Calculated properties

According to GGA-PBEsol, MgGeN2 (P3m1) (+3% uniaxial strain along [0001], other dimensions held) (remark: without LO-TO splitting) has a highest Γ-point phonon frequency of 796 1/cm.
At the r²SCAN level, TaTi3Si3Ge (Pm) (remark: doubtful: it includes the strain energy of another functional's geometry) shows a heat of formation of -0.66 eV/atom.
According to GGA-PBE, SrHfSb6 (Cm) has a heat of formation of -0.18 eV/atom.
At the PET-OMat-S (machine-learned potential) level, TaRuCoIn (P4mm) (remark: without LO-TO splitting) shows a highest Γ-point phonon frequency of 223 1/cm.
According to GGA-PBEsol, AlCd2 (I4/mmm) (remark: without LO-TO splitting) has a highest Γ-point phonon frequency of 272 1/cm.
According to GGA-PBE, SnGeSi4N8 (Pm) has a CBM effective mass of 0.42 m_e.
At the r²SCAN level, tin(IV) oxide (SnO2) (P42/nmc) (remark: doubtful: the cell is unstable against strain in DFT) shows an elastic tensor component C11 of 286.2 GPa, an elastic tensor component C12 of 271.1 GPa, an elastic tensor component C13 of 71.72 GPa, an elastic tensor component C33 of 199.0 GPa and an elastic tensor component C44 of -28.00 GPa.
According to LAK, Ba3SnTi2O9 (P4/mmm) (on the lattice of Pb3SnTi2O9) has a computed energy gap of 2.37 eV.
In experiments on unstrained InAgTe2 (I-42d), the volume is 33.02 Å³/atom (diffraction). According to r²SCAN, InAgTe2 (P-421m) (+1.5% isotropic strain within the (100) plane) has an average volume per atom of 29.4 Å3/atom.
In experiments on YNbO4 (monoclinic fergusonite, C2/c), the band gap is 4.55 eV (powder, UV-vis diffuse reflectance). At the mBJ level, yttrium orthoniobate (YNbO4) (P21/c) shows a computed smallest valence-to-conduction band gap at the same k-point of 2.943 eV.
According to rev-vdW-DF2, Pb4SSe3 (Pmm2) (started as Pm) has an energy difference ΔE with respect to the Pmm2 phase of 0.00 meV per atom.
At the GGA-PBE level, La2PtO4 (I4/mmm) (pressure: 2 GPa) shows an average volume per atom of 15.0 Å3/atom.